First-principles data

Task: estimate the PBEsol result for LaBi2Sc3O9 (Cm).
Answer: calculated E_gap 2.28 eV

Q: What does HSEsol give for a (0001) slab of Ni3Au2In2 (R-3m) (film 13.3 angstroms in thickness)?
A: The calculated E_gap is 0.00 eV.

Q: What does TM give for BaSrCdAs2 (Cmc21)?
A: The calculated E_gap is 0.70 eV.

Q: What does HSE06 give for a (110) slab of Co3Cu2Al8 (Cmmm) (film 13.1 angstroms in thickness)?
A: The calculated E_gap is 0.00 eV.

Q: What does WC give for a (11-20) slab of ordered ScTe0.5S0.5 (R3m) (film 5.6 angstroms in thickness)?
A: The calculated E_gap is 0.00 eV.

Q: What does HISS give for Sn4PSe3 (I4/mmm)?
A: The calculated E_gap is 0.00 eV.

Task: estimate the r2SCAN result for Mg4Pt2Ag (R-3m).
Answer: calculated E_gap 0.00 eV

Task: estimate the HSE06 result for the (010) surface of In3GaPSb3 (Cm) (8.8 Å film).
Answer: calculated E_gap 1.44 eV

Task: estimate the PBEsol result for the (11-20) surface of NiAuIn2 (P-3m1) (8.3 Å film).
Answer: calculated E_gap 0.00 eV

Task: estimate the r2SCAN+SOC result for a sheet of Zr2NbSe6 (C2/m) (1 layer).
Answer: calculated E_gap 0.00 eV

Task: estimate the r2SCAN result for a (100) slab of Mg2ScCu (I4/mmm) (film 8.9 angstroms in thickness).
Answer: calculated E_gap 0.00 eV

Q: What does HSE06 give for a (100) slab of Ba2MgP2 (Cmc21) (film 6.6 angstroms in thickness)?
A: The calculated E_gap is 0.70 eV.

Task: estimate the BLYP result for a (0001) thin film of Cu3Si (≈8 Å thick, Cu → Au substitution at the outermost Cu sites).
Answer: calculated E_gap 0.00 eV

Q: What does r2SCAN+rVV10 give for a (11-20) slab of TiRhZn (P-3m1) (film 8.7 angstroms in thickness)?
A: The calculated E_gap is 0.00 eV.

Q: What does BEEF-vdW give for Cd5S3SeTe (Imm2)?
A: The calculated E_gap is 0.55 eV.

Q: What does GLLB-SC give for Cd5HgS3Se3 (Cm)?
A: The calculated E_gap is 1.34 eV.

Task: estimate the HSE06 result for the (10-10) surface of In3Se (R-3m) (6.8 Å film).
Answer: calculated E_gap 0.00 eV

Task: estimate the rVV10 result for a sheet of HgPH3 (P21/m) (2 layers).
Answer: calculated E_gap 2.15 eV

Q: What does PBEsol give for a (11-20) slab of CaPtGa (P-6m2) (film 4.3 angstroms in thickness)?
A: The calculated E_gap is 0.00 eV.

Task: estimate the HSE06 result for ordered In0.8Ga0.2As (I-4).
Answer: calculated E_gap 0.51 eV
Experimentally, In0.8Ga0.2As (alloy, zinc blende, F-43m) has a band gap of 0.52 eV (film, 300 K, photoluminescence).

Q: What does DD-RSH-CAM give for Li2PbSnS2Se2 (P2)?
A: The calculated E_gap is 2.64 eV.

Q: What does PBEsol give for a (11-20) slab of Mg2Y3In (P-3m1) (film 10.6 angstroms in thickness)?
A: The calculated E_gap is 0.00 eV.

Task: estimate the HISS+SOC result for a (001) slab of ScAgTe2 (P-421m) (film 4.6 angstroms in thickness).
Answer: calculated E_gap 2.46 eV

Task: estimate the HISS+SOC result for a (100) slab of YAuO (P4/nmm) (film 5.7 angstroms in thickness).
Answer: calculated E_gap 0.71 eV

Q: What does r2SCAN give for a (100) slab of Pd8SbP2 (C2/m) (film 10.6 angstroms in thickness)?
A: The calculated E_gap is 0.00 eV.

Task: estimate the rSCAN result for Ba3P2S8 (P-3m1).
Answer: calculated E_gap 2.39 eV

Q: What does rev-vdW-DF2 give for Ni5SiSe2 (I4/mmm)?
A: The calculated E_gap is 0.00 eV.

Task: estimate the PBEsol result for a (110) slab of Ta8Ni (I4/mmm) (film 20.2 angstroms in thickness).
Answer: calculated E_gap 0.00 eV

Q: What does HSE06 give for the (001) surface of Au8Cu (I4/mmm) (5.9 Å film)?
A: The calculated E_gap is 0.00 eV.

Q: What does r2SCAN give for a (100) slab of Y2ZrP3 (I4/mmm) (film 7.7 angstroms in thickness)?
A: The calculated E_gap is 0.00 eV.

Task: estimate the PBEsol result for Ba4Pb2HfO8 (I4/mmm).
Answer: calculated E_gap 1.88 eV

Task: estimate the PBEsol result for a (11-20) slab of MgSnF6 (R-3) (film 5.3 angstroms in thickness) (remark: doubtful: the cells may differ in a second way, such as a distortion that only some of them made, so their differences needn't come from the stated change).
Answer: calculated E_gap 5.12 eV